First-principles data

DFT-PBE run on Nd2CrB4 (neodymium chromium boride) (Ibam, no. 72) finished: average volume per atom = 17.1 A^3/atom
DFT-PBEsol run on Rh-Cu-Al compound RhCu2Al3 (Fmm2, no. 42), at 10 GPa finished: average volume per atom = 12.9 A^3/atom
MACE-MPA-0 (machine-learned potential) run on FeAs (iron arsenide) (P63/mmc, no. 194) (remark: not the ground state) finished: average volume per atom = 14.3 A^3/atom; vs expt.: FeAs (Pnma): volume = 13.82 Å³/atom (diffraction)
PET-OMat-S (machine-learned potential) run on Ba-Al compound BaAl4 (I4/mmm, no. 139) finished: average volume per atom = 23.8 A^3/atom
DFT-PBEsol run on TiVO4 (P-421m) finished: average volume per atom = 10.0 A^3/atom
DFT (r2SCAN) run on Sr2TiPbO6 (strontium titanium lead oxide) (P4/mmm, no. 123) finished: average volume per atom = 13.5 A^3/atom
PET-OMAD-S (machine-learned potential) run on RuVO4 (ruthenium vanadium oxide) (Cmmm, no. 65), +1.5% biaxial strain in the (001) plane finished: average volume per atom = 10.1 A^3/atom
DFT (LDA) run on ordered Ge0.5Sn0.5O2 (Pmn21, no. 31) finished: average volume per atom = 10.5 A^3/atom
GFN1-xTB (tight binding) run on ordered In0.4Al0.6P (Imm2, no. 44) finished: average volume per atom = 23.3 A^3/atom
EAM (force field) run on Fe-Pt-Ni-Ag compound Fe3Pt6Ni2Ag (C2/m, no. 12), -2.4% biaxial strain in the (010) plane finished: average volume per atom = 13.0 A^3/atom
PBE+D3(BJ) run on HfMoSe4 (hafnium molybdenum selenide) (P-3m1, no. 164), +1.5% biaxial strain in the (0001) plane finished: average volume per atom = 22.4 A^3/atom
PET-OMAD-S (machine-learned potential) run on Ir3AgCu4Al8 (Cm), -0.5% biaxial strain in the (100) plane finished: average volume per atom = 14.6 A^3/atom
DFT-PBEsol run on YSbTeSe (R3m, no. 160) finished: average volume per atom = 28.3 A^3/atom
DFT-PBE run on Hf2ZrTiN4 (hafnium zirconium titanium nitride) (Pmm2, no. 25) finished: average volume per atom = 11.4 A^3/atom
rev-vdW-DF2 run on TiMoCN (P3m1, no. 156) finished: average volume per atom = 10.3 A^3/atom
DFT-PBEsol run on Hg3S2Se (P3m1, no. 156), at 3 GPa finished: average volume per atom = 25.4 A^3/atom
DFT-PBE run on SiGe (P63/mmc) finished: average volume per atom = 18.4 A^3/atom
DFT-PBEsol run on TiMoN2 (titanium molybdenum nitride) (P-6, no. 174) finished: average volume per atom = 10.3 A^3/atom
MACE-MPA-0 (machine-learned potential) run on CuAlTe2 (copper aluminum telluride) (P3m1, no. 156), at 4 GPa finished: average volume per atom = 26.2 A^3/atom
DFT-PBE run on Ru3Te5Se (Cm, no. 8) finished: average volume per atom = 23.5 A^3/atom
DFT-PBEsol run on TlBiO3 (thallium bismuth oxide) (Pbcm, no. 57) finished: average volume per atom = 17.3 A^3/atom
SevenNet-l3i5 (machine-learned potential) run on pre-perovskite PbTiO3 (I4/m), +1.2% biaxial strain in the (001) plane finished: average volume per atom = 15.6 A^3/atom; vs expt.: unstrained PbTiO3 (I4/m): volume = 14.65 Å³/atom (293 K, diffraction)
DFT (r2SCAN) run on SnGeHfSiO8 (Imm2, no. 44) finished: average volume per atom = 10.4 A^3/atom
PET-OMat-S (machine-learned potential) run on Na2TaNbO6 (sodium tantalum niobium oxide) (R3, no. 146) finished: average volume per atom = 13.4 A^3/atom